Simulation summary

Compound & Space group & Case & Functional & Remark & Result & lab value \\
\hline
TiCr$_2$AlC$_2$ & #194 & -2% uniaxial strain along [0001] & PBEsol & - & lattice constant a 2.901 Å; lattice constant c 17.32 Å; density 5.337 g/cm³; mean distance to the nearest neighbour 2.089 Å; shortest distance from C to its first shell of neighbours 1.942 Å; longest distance from C to its first shell of neighbours 2.124 Å & unstrained TiCr2AlC2 (P63/mmc): density = 5.04 g/cm³ (ceramic); unstrained TiCr2AlC2 (P63/mmc): a = 2.926, c = 17.867 Å (295 K, powder X-ray diffraction) \\
Zr$_2$PdSi$_2$ & #71 & +3% uniaxial strain along [010] & r2SCAN & - & lattice constant a 3.768 Å; lattice constant b 5.569 Å; lattice constant c 8.209 Å; density 6.652 g/cm³; mean distance to the nearest neighbour 2.573 Å; shortest distance from Pd to its first shell of neighbours 2.460 Å & - \\
La$_4$PtNi$_2$Pd & #25 & - & r2SCAN & - & lattice constant a 3.945 Å; lattice constant b 4.467 Å; lattice constant c 10.98 Å; density 8.360 g/cm³; mean distance to the nearest neighbour 2.956 Å & - \\
CaCdCu$_4$O$_6$ & #25 & -0.5% biaxial strain in the (001) plane & r2SCAN & - & lattice constant a 4.012 Å; lattice constant b 10.06 Å; lattice constant c 3.565 Å; density 5.804 g/cm³; mean distance to the nearest neighbour 1.940 Å; shortest distance from O to its first shell of neighbours 1.867 Å & - \\
Sn3Br4I2 & P-3m1 & +2% biaxial strain in the (0001) plane & r²SCAN+rVV10 & - & lattice constant a 4.473 Å; lattice constant c 19.05 Å; density 4.676 g/cm³; mean distance to the nearest neighbour 3.052 Å; shortest distance from Br to its first shell of neighbours 3.006 Å; longest distance from Br to its first shell of neighbours 3.017 Å & - \\
CO$_2$ & #136 & at 1 GPa & HSE06+D3 & doubtful: two programs disagree under rVV10 & lattice constant a 4.188 Å; change in volume -9.595 % & - \\
CuMnO$_2$ & #2 & - & HSE06 & - & lattice constant a 2.879 Å; lattice constant b 3.176 Å; lattice constant c 5.892 Å; density 5.357 g/cm³; mean distance to the nearest neighbour 1.861 Å; shortest distance from Mn to its first shell of neighbours 1.917 Å & a = 2.88 Å (2 K, neutron powder diffraction, on the paper's own axes); CuMnO2 (crednerite, C2/m): density = 5.3 g/cm³ \\
C6H4Br2O2S & Pc & +2% biaxial strain in the (001) plane & r²SCAN+D3(BJ) & - & lattice constant a 4.045 Å; lattice constant b 11.36 Å; lattice constant c 9.693 Å; density 2.384 g/cm³; mean distance to the nearest neighbour 1.342 Å; shortest distance from S to its first shell of neighbours 1.724 Å & - \\
Ti$_4$AgAl$_5$ & #123 & - & r2SCAN & - & lattice constant a 2.838 Å; lattice constant c 19.98 Å; density 4.481 g/cm³; mean distance to the nearest neighbour 2.819 Å & - \\
WTa5Al2 & P-4m2 & - & r2SCAN & - & lattice constant a 5.138 Å; lattice constant c 5.148 Å; density 13.96 g/cm³; mean distance to the nearest neighbour 2.640 Å & - \\
C$_{16}$H$_4$Cl$_4$N$_4$ & #2 & at 1 GPa & HSE06+D3 & - & lattice constant a 5.700 Å; lattice constant b 6.131 Å; lattice constant c 10.20 Å; density 1.918 g/cm³; mean distance to the nearest neighbour 1.313 Å; shortest distance from Cl to its first shell of neighbours 1.702 Å & - \\
Co$_3$PO$_8$ & #166 & at 20 GPa & r2SCAN & - & lattice constant a 5.318 Å; lattice constant c 12.74 Å; density 5.359 g/cm³; mean distance to the nearest neighbour 1.739 Å; mean distance from the P site to its 6 nearest neighbours 1.691 Å & - \\
Fe$_5$Al$_6$ & #71 & +1% biaxial strain in the (010) plane & PBEsol & - & lattice constant a 4.031 Å; lattice constant b 5.835 Å; lattice constant c 11.95 Å; density 5.213 g/cm³; mean distance to the nearest neighbour 2.443 Å; shortest distance from Al to its first shell of neighbours 2.434 Å & - \\
LaTaO$_4$ & #61 & -2.4% biaxial strain in the (001) plane & HSE06 & - & lattice constant a 7.348 Å; lattice constant b 7.708 Å; lattice constant c 11.45 Å; density 7.861 g/cm³; mean distance to the nearest neighbour 2.025 Å; shortest distance from Ta to its first shell of neighbours 1.918 Å & LaTaO4 (Pbca): a = 7.464, b = 7.829, c = 11.218 Å (diffraction, on the paper's own axes) \\
Nb3VTe8 & P-6m2 & - & r²SCAN+D3(BJ) & - & lattice constant a 3.698 Å; lattice constant c 27.09 Å; density 6.989 g/cm³; mean distance to the nearest neighbour 2.780 Å & - \\
Tl2PbBr4 & C2/m & - & HSE06 & - & lattice constant a 14.97 Å; lattice constant b 4.400 Å; lattice constant c 9.424 Å; density 5.809 g/cm³; mean distance to the nearest neighbour 3.116 Å; β of the conventional cell 120.5 ° & - \\